Computed values

Calculations on CdUSr₂O₆ (Fm3̄m, #225) with DFT-PBEsol yield a mass density of 6.734 g/cc, an average nearest-neighbor distance of 2.257 Å, a length of lattice vector a of 8.496 Å and an avg. NN distance at the Cd site (6 neighbors) of 2.195 Å.
With PBEsol+SOC, we obtain for Ni6IrPt (P4/mmm) a net magnetization of 0.4 μB per atom.
Calculations on ordered InSe₀.₇₅S₀.₂₅ (P3m1, #156) with DFT (LDA) (remark: doubtful: it includes the strain energy of another functional's geometry) yield an E_form of -0.5 eV atom⁻¹.
Calculations on ordered NaSe₀.₅S₀.₅ (P6₃mc, #186) ((101̄0) plane strained biaxially by +0.8%) with DFT-PBEsol yield an electron band mass of 0.33 m0.
Calculations on Mo4Ag3 (Fmmm) with MACE-MPA-0 (machine-learned potential) yield a compression modulus of 174 GPa.
Calculations on Pd8Sn3 (C2/m) with MS0 yield an electronic DOS in a window of about ±0.4 eV centered on the Fermi energy of 0.412 states/eV per atom.
With PET-OMat-S (machine-learned potential), we obtain for FeCoPd6 (P4/mmm) (-2.25% biaxial strain in the (001) plane) a V/N of 14 Å3/atom.
Calculations on CuHg2GaS4 (I-42m) with PET-MAD-S 1.6 (machine-learned potential) yield an E_form of -0.5 eV atom⁻¹.
Calculations on AlPdTi (P6₃/mmc, #194) with DFT (LDA) yield a compression modulus of 160 GPa.
With optB88-vdW, we obtain for Si₅C (Fmmm, #69) a theoretical bandgap of 0.0 eV.
Calculations on GaAlZn₂Au₄La₂ (C222, #21) (+1.8% [100]/[010] shear strain) with DFT-PBEsol yield an E_strain of 0.649 meV per atom and a shear stress σ_s of 0.560 GPa.
Calculations on C₂HgN₂S₂ (C2/m, #12) with DFT (LDA) yield a V/N of 17 Å3/atom. Experimentally, C2HgN2S2 (C2/m) has a volume of 20.12 Å³/atom (diffraction).
With PET-OMAD-S (machine-learned potential), we obtain for Ag2CdSnSSe3 (Amm2) a V/N of 26 Å3/atom.
With DFT-r2SCAN, we obtain for MnP-type ZrTe a maximum distance from Zr to its first-shell neighbors of 3.246 Å.
Calculations on In₄AgPt₂ (R3̄m, #166) (at the lattice parameters of Ni₂AgIn₄) with MACE-MPA-0 (machine-learned potential) yield a C44 of 30.76 GPa and a VRH Poisson's ratio of 0.444.
With DFT-r2SCAN, we obtain for InPt₃ (I4/mmm, #139) a length of lattice vector a of 4.080 Å, a lattice parameter c of 7.833 Å, a mass density of 17.83 g/cc, an average nearest-neighbor distance of 2.828 Å, a minimum distance from In to its nearest neighbors of 2.828 Å and a maximum distance from In to its first-shell neighbors of 2.885 Å. As measured, InPt3 (yixunite, Pm-3m) has a density of 18.33 g/cm³ (given as specific gravity).
With DFT-r2SCAN, we obtain for GaAl7P2As6 (Pm) (+2% biaxial strain in the (100) plane, other dimensions held) a hole effective mass (harmonic mean over directions) of 0.281 m0, an E_strain of 9.977 meV per atom and an average of the two in-plane principal stresses (tension taken as positive) of 3.476 GPa.
Calculations on CdPb₃Te₄ (R3̄m, #166) with DFT-PBEsol yield a G_Hill of 19.24 GPa, a Young's modulus (Voigt–Reuss–Hill average) of 50.86 GPa, a C11 of 71.77 GPa, a C12 of 33.62 GPa and a C13 of 37.96 GPa.
Calculations on NiFe₂B₃ (R32, #155) (at the lattice parameters of Fe₂RuB₃) with DFT-r2SCAN yield a compression modulus of 175 GPa.
Calculations on Co2IrAl4 (R-3m) with RPA@r²SCAN yield an E_form of -0.5 eV atom⁻¹.
With Stillinger-Weber (force field), we obtain for ordered ZnSe₀.₂Te₀.₈ (I4̄, #82) a wavenumber of the lowest-lying optical phonon at the Brillouin zone centre (negative if imaginary) of 82.37 cm^-1.
Calculations on PdLuLiGe (F4̄3m, #216) with MACE-MPA-0 (machine-learned potential) yield a longitudinal sound velocity v_l (polycrystalline) of 4.126 km s⁻¹, a transverse wave speed c_T in a polycrystalline solid of 2.077 km s⁻¹ and an elastic-constant Debye temperature T_D of 271.6 K.
Calculations on ZrCdSi₂O₇ (C2, #5) (ε = -4.5% along [100], all other strain components zero) with DFT-r2SCAN yield a theoretical bandgap of 4.5 eV.
With PBEsol+SOC, we obtain for AlPdLa (Pnma, #62) an electronic DOS in a window of about ±0.4 eV centered on the Fermi energy of 0.522 states/eV per atom.
Calculations on Y₂H₂BrI₃ (P3m1, #156) (P3m1 site ordering, fraction of unlike pairs = 20%) with rev-vdW-DF2 yield a V/N of 25 Å3/atom.
Calculations on Al₂TiLa₃O₉ (P3̄m1, #164) ((112̄0) plane strained biaxially by +3%) with MACE-MPA-0 (machine-learned potential) yield a V/N of 12 Å3/atom.
With r²SCAN+rVV10, we obtain for GaMo₂C MAX phase an electronic DOS in a window of about ±0.2 eV centered on the Fermi energy of 0.536 states/eV per atom.
With DFT-PBEsol, we obtain for Zn₅BeS₅Se (P3m1, #156) (remark: without LO-TO splitting) an ω_max(Γ) of 583 cm^-1.
Calculations on Ag2PdO2 (Immm) (+2% biaxial strain in the (010) plane, other dimensions held) with DFT-r2SCAN yield an average nearest-neighbor distance of 2.147 Å, a minimum distance from Ag to its nearest neighbors of 2.280 Å and a maximum distance from Ag to its first-shell neighbors of 2.280 Å.
With GW (G0W0@r²SCAN), we obtain for AlOsKH₆ (P312, #149) a theoretical direct band gap of 4.025 eV.
Calculations on Sc4P2SbAsO16 (Immm) (-1.2% uniaxial strain along [010]) with DFT-PBEsol yield a median photon energy hν for optical transitions of 8.325 eV, an E_strain of 1.841 meV per atom and a tension-positive uniaxial stress of -4.317 GPa.
Calculations on NbMo₂Ge₂ (P4/mbm, #127) with MS1 (remark: doubtful) yield an electronic DOS in a window of about ±0.2 eV centered on the Fermi energy of 0.813 states/eV per atom.